Simulation summary

With DFT (r2SCAN), we obtain for cubic MnCoRuZn (No. 216) an ε′(633 nm) of -0.22 and a dielectric loss factor ε″ at 633 nm wavelength of 32.
With DFT (r2SCAN), we obtain for orthorhombic Y2Ti3O9 (No. 62) a NN Ti–O separation of 1.88 angstrom and a NN Y–O separation of 2.24 angstrom.
Calculations on orthorhombic LaBi2RuO8 (No. 65) with DFT (r2SCAN) yield an ε2 at 3 eV excluding the intraband (Drude) term of 2.9 and an ε2 at 5 eV excluding the intraband (Drude) term of 5.1.
Calculations on rhombohedral Y8SiP3Te4 (No. 166) with r2SCAN+rVV10 yield a N(EF) of 0.34 per eV per atom.
Calculations on orthorhombic Na2MgTeS4 (No. 74) with DFT (r2SCAN) yield an E_above_hull of 74 meV per atom, an energy of cohesion of 3.20 eV per atom, a mass density of 3.25 g/cm3 and a formation energy with SOC of -0.951 eV per atom.
Calculations on rhombohedral CaZrSb2 (No. 160) with r2SCAN+rVV10 yield a mean atomic volume of 28.4 A^3/atom.
With DFT (r2SCAN), we obtain for monoclinic Li3TlRh2O6 (No. 12) an energy separation between the two highest valence bands of 0.05 eV.
With DFT (r2SCAN), we obtain for LaSi10 (P63/mmc) a mass density of 3.68 g/cm3.
Calculations on BaZr2Bi2 (I4/mmm) with r2SCAN+rVV10 yield a DOS(EF) (with SOC) of 0.61 per eV per atom.
With DFT (r2SCAN), we obtain for tetragonal ZrRuAl2 (No. 123) a resistivity–mean free path product along the worst axis of 11.7 ×10⁻¹⁶ Ω m².
Calculations on orthorhombic CrSBr (No. 59) with r2SCAN+rVV10 yield a band gap pressure coefficient of -66.8 meV/GPa, a computed change in band gap per unit volumetric strain of 1.52 eV, a computed change in the smallest direct energy gap per unit volumetric strain of 1.30 eV, a relative change in magnetic moment per unit volumetric strain, (dM/M)/(dV/V) of 0.11 and a bulk modulus of 22.8 GPa. In experiments on it, the bulk modulus is 17.1 GPa (with a fitted pressure derivative of 12.6, at room temperature, by x-ray diffraction under pressure, on a powder).
With r2SCAN+rVV10, we obtain for orthorhombic CaPdBi2 (No. 63) an average partial charge on calcium by Bader partitioning of 1.39 e, an average partial charge on palladium by Bader partitioning of -0.70 e and an average partial charge on bismuth by Bader partitioning of -0.35 e.
Calculations on Fe3Pd13 (Amm2) with DFT (r2SCAN) yield a plasma frequency of 4.91 eV, a √⟨v_F²⟩ of 4.68 ×10⁵ m/s, a resistivity–mean free path product (ρλ) of 12.2 ×10⁻¹⁶ Ω m², a minimum plasma energy ħω_p of 4.68 eV, a maximum Drude plasma frequency of 5.10 eV and a figure of merit ρλ along the optimal transport axis of 11.0 ×10⁻¹⁶ Ω m².
Calculations on orthorhombic Sr2Pt8Ge (No. 38) with DFT (r2SCAN) yield a 11 component of the elastic stiffness tensor in Voigt notation of 259 GPa, a 12 component of the elastic stiffness tensor in Voigt notation of 117 GPa, a 13 component of the elastic stiffness tensor in Voigt notation of 135 GPa, a 22 component of the elastic stiffness tensor in Voigt notation of 196 GPa, a 23 component of the elastic stiffness tensor in Voigt notation of 115 GPa and a 33 component of the elastic stiffness tensor in Voigt notation of 218 GPa.
With DFT (r2SCAN), we obtain for hexagonal Hf4GaAsN2 (No. 187) a Vzz(Ga) of -15.4 ×10²¹ V/m², a (Vxx − Vyy)/Vzz at the Ga site of 0.00, a magnitude of e²qQ/h at the Ga site of 63.7 MHz, a highest Ga NQR frequency of 31.8 MHz, a Vzz(As) of 2.33 ×10²¹ V/m² and a (Vxx − Vyy)/Vzz at the As site of 0.00.
Calculations on Cs2SiSeS2 (C2/m) with r2SCAN+rVV10 shifted to the HSE06 gap yield a direct optical absorption onset E_onset at 1 μm⁻¹ of 4.13 eV, a computed absorption edge offset above Eg of 0.36 eV, a direct optical absorption onset E_onset at 10 μm⁻¹ of 4.53 eV, a direct contribution to the absorption coefficient at 589 nm of 0.00 per μm and a photovoltaic efficiency limit of a 0.5 μm film from direct optical transitions of 0.0 %.